compound  symmetry  system  theory  result  experimental value
Pb3B2O6  C2/m  -  hybrid DFT (HSE06)  computed least direct gap 4.04 eV; computed band gap with spin-orbit coupling 3.69 eV  -
Cu2GaAlSe4  I-4  -  DFT (r2SCAN)  volume 21.7 Å³ per atom  -
SnHfO4  Cmmm  -  hybrid DFT (HSE06)  computed least direct gap 4.12 eV; computed band gap with spin-orbit coupling 4.12 eV  -
CoMg2Sc2  I4/mmm  -  r2SCAN+rVV10  shear modulus 43 GPa; Young's modulus 105 GPa  -
BaGeTeO6  P312  -  DFT (r2SCAN)  computed least direct gap 4.12 eV  -
CdMgSe2  I-42d  temperature: 300, mass of: Cd, mass: 200.6  Boltzmann equation in r2SCAN+rVV10, with Cd's mass set to 200.6  share of the lattice thermal conductivity that is tunnelling between modes at 300 K by the Boltzmann equation in r2SCAN, with one element's mass changed 1.98 %; share of the heat-carrying phonons' scattering that is by four-phonon collisions at 300 K by the Boltzmann equation in r2SCAN, with one element's mass changed 17.3 %; free path beyond which half of the heat is carried at 300 K by the Boltzmann equation in r2SCAN, with one element's mass changed 144.6 nm; lattice thermal conductivity along a at 300 K by the Boltzmann equation in r2SCAN, with one element's mass changed 3.93 W/(m K); lattice thermal conductivity along b at 300 K by the Boltzmann equation in r2SCAN, with one element's mass changed 3.93 W/(m K); lattice thermal conductivity along c at 300 K by the Boltzmann equation in r2SCAN, with one element's mass changed 3.94 W/(m K)  -
ScCuSrTe3  Cmcm  -  r2SCAN+rVV10  volume 27.5 Å³ per atom  -
MoBa3O6  P2_1/c  -  r2SCAN+U  net magnetic moment 0.00 μB per atom  -
MoW3S8  P-6m2  -  r2SCAN+rVV10  bulk modulus 60 GPa  -
NiScSi  Pnma  -  DFT (r2SCAN)  plasma energy in r2SCAN 3.38 eV; resistivity at 300 K of a square wire 8 nm wide in r2SCAN 29.1 μΩ cm; phonon-limited resistivity at 77 K by Ziman's formula 4.75 μΩ cm; Drude lifetime of the electrons at 300 K in r2SCAN 11.7 fs; rise of the phonon-limited resistivity with temperature at 300 K in r2SCAN 0.378 % per K; ratio of the highest to the lowest resistivity by direction in r2SCAN 3.46  -
Fe4Hf4Ge7  I4/mmm  -  DFT (r2SCAN)  shear modulus 90 GPa; Young's modulus 222 GPa  -
V6SnO12  R-3  -  r2SCAN+U  volume 10.1 Å³ per atom  -
MgBe2As2  P-3m1  -  hybrid DFT (HSE06)  volume 15.8 Å³ per atom  -
titanium aluminum carbide 312  P6_3/mmc  -  DFT (r2SCAN)  shear modulus 139 GPa; Young's modulus 326 GPa  shear modulus = 124 GPa (295 K, pulse-echo ultrasound), Young's modulus = 300 GPa (312 MAX phase)
Li2KBO3  Pnma  -  DFT (r2SCAN)  electronic permittivity by r2SCAN 2.43  -
TaSr3Sb3O  Pnma  (0 0 1) face  r2SCAN+rVV10  surface energy 0.40 J/m²  -